Experiment gives IrU (P21) a volume of 20.57 Å³/atom (diffraction). According to DFT-r2SCAN, IrU (#199) has a mean atomic volume of 18.1 Å³ per atom.

According to DFT-r2SCAN, AgYbAs (#189) has a shear modulus G of 40 GPa and a Young modulus of 101 GPa.

According to r2SCAN+rVV10, HgTlBr₃ (#62) has a heat of formation of -0.70 eV/atom.

According to DFT-r2SCAN, LuSbO4 (P-1) has a mean atomic volume of 12.1 Å³ per atom.

At the DFT-HSE06 level, Cs₃V₂O₅F₅ (#2) shows a theoretical E_g^dir of 3.84 eV.

Measurements on LiZnPS4 (I-4) find an optical gap of 3.38 eV (at an unstated temperature). At the DFT-HSE06 level, LiZnPS4 (P-421m) shows a theoretical VBM–CBM gap of 3.67 eV.

According to DFT-r2SCAN, LiZr2N3 (Immm) has a heat of formation of -1.71 eV/atom.

At the DFT-HSE06 level, natisite-type TiNa₂GeO₅ shows a theoretical VBM–CBM gap of 5.33 eV.

According to r2SCAN+U, Ni₂K₂F₉ (#1) has a largest atomic magnetic moment of 0.88 Bohr magnetons and a saturation magnetization of 0.06 T.

According to DFT-PBE, In₂Mg₂Te₅ (#4) has a ρ of 4.64 g cm⁻³, a formation energy with respect to competing phases of 12 meV per atom and a cohesive energy of the solid of 2.76 eV/atom.

At the DFT-PBE level, Fe₂MgSiO₆ (#2) shows a heat of formation of -2.00 eV/atom.

According to DFT-r2SCAN, LiPN2 (I-42d) has a ρ of 2.93 g cm⁻³.

At the r2SCAN+U level, NiCo2O3 (P-3m1) shows a heat of formation of -1.23 eV/atom.

According to DFT-PBE, VTaCa₂O₆ (#14) has a mean atomic volume of 11.8 Å³ per atom.

According to r2SCAN+rVV10, FeNb2S6 (P63/mcm) has a heat of formation of -0.94 eV/atom.

At the DFT-PBE level, CuInP2Se6 (P31c) shows a heat of formation of -0.23 eV/atom.